[PBE] ZrGeSi4N8 (space group Pm, monoclinic), biaxial ε∥ = -3.6%, (001) plane: volume = 11.5 Å³/atom
[r2SCAN] CaMg2Bi2 (space group P-3m1): volume = 30.1 Å³/atom; vs experiment: volume = 29.76 Å³/atom (diffraction)
[SCAN] Ba4HfO6 (space group R-3c, rhombohedral), +1% biaxial strain in (0001), no Poisson relaxation: calculated band gap = 3.39 eV
[revTPSS] Pb4S2SeTe (space group Pm, monoclinic) (remark: doubtful: it includes the strain energy of another functional's geometry): energy of formation = -0.47 eV/atom
[PBE] ZnSn3Te4 (space group Pm-3m, cubic) (remark: doubtful): density of states within about 0.2 eV of the Fermi level = 0.133 states/eV per atom
[PBEsol] Ca2ZrSnO6 (space group P4/mmm, tetragonal) (remark: doubtful): hole mass (harmonic mean over directions) = 1.376 m_e
[PBE] HfZrSn4S12, sheet, +4% uniaxial strain along a shortest lattice vector, other dimensions held: hole mass (harmonic mean over directions) = 2.043 m_e, energy relative to the unstrained cell = 12.48 meV/atom, uniaxial stress, positive in tension = 2.527 N/m
[GFN1-xTB (tight binding)] Al4PAs3 (space group Pc, monoclinic): shear modulus (Hill average) = 30.64 GPa, Young's modulus (Hill average) = 79.96 GPa, Poisson's ratio (Hill average) = 0.305, Vickers hardness (empirical estimate) = 4.627 GPa, longitudinal speed of sound in a polycrystal = 5.580 km/s, transverse speed of sound in a polycrystal = 2.957 km/s
[PBEsol] SnWO5 (space group I4mm, tetragonal) (remark: doubtful): hole mass (harmonic mean over directions) = 1.510 m_e
[GLLB-SC] HfZr3O8 (space group Pmm2), +1.6% biaxial strain in the (100) plane: calculated band gap = 7.28 eV
[PBEsol] Mn4N (space group Pm-3m, cubic) (remark: doubtful): lattice constant a = 3.689 Å, density = 7.731 g/cm³, mean distance to the nearest neighbour = 1.997 Å; vs experiment: a = 3.87 Å (perovskite), density = 6.76 g/cm³ (X-ray)
[PET-MAD-S 1.6 (machine-learned potential)] Ba2SnPbO6 (space group P4/mmm, tetragonal), biaxial ε∥ = -3%, (100) plane: energy relative to the unstrained cell = 27.13 meV/atom, mean in-plane stress, positive in tension = -10.23 GPa
[r2SCAN] NbW2Si6 (space group C222) (remark: doubtful: it includes the strain energy of another functional's geometry): energy of formation = -0.34 eV/atom
[SevenNet-l3i5 (machine-learned potential)] Fe3Pt (space group Pm-3m): volume = 13.1 Å³/atom
[revPBE] Ca2GaTaN4 (space group P4mm): calculated smallest direct gap = 1.327 eV
[r2SCAN] In3GaN4 (space group P3m1, trigonal): lowest optical phonon at the zone centre (negative if imaginary) = 65.80 cm⁻¹
[SevenNet-0 (machine-learned potential)] HfNbTi2O8 (space group Pmmm, orthorhombic), biaxial ε∥ = +2%, (001) plane: volume = 11.9 Å³/atom
[PBEsol] MoS2, free-standing 2D crystal, with the lattice vectors of MoSe2: lowest optical phonon at the zone centre (negative if imaginary) = 273.1 cm⁻¹
[r2SCAN] Ti6CN5 (space group C2/m, monoclinic), biaxial ε∥ = +2.25%, (100) plane: lattice constant a = 5.167 Å, lattice constant b = 9.229 Å, lattice constant c = 5.330 Å, density = 5.140 g/cm³, mean distance to the nearest neighbour = 2.122 Å, shortest distance from N to its first shell of neighbours = 2.137 Å
[MACE-MPA-0 (machine-learned potential)] LiTlSnSb2 (space group P-4m2): lowest optical phonon at the zone centre (negative if imaginary) = 33.31 cm⁻¹
[PBE0@PBE] InGaAlSb3 (space group Cm, monoclinic): calculated smallest direct gap = 1.591 eV
[LDA] MgTi11Si8 (space group P4/m) (remark: doubtful: it includes the strain energy of another functional's geometry): energy of formation = -0.74 eV/atom
[PBE] anatase TiO2: hole mass (harmonic mean over directions) = 1.478 m_e; vs experiment: hole mass = 0.8 m_e (anatase)
[LDA] MgSn2O3, sheet, +4% uniaxial strain along a shortest lattice vector: ionization energy = 5.08 eV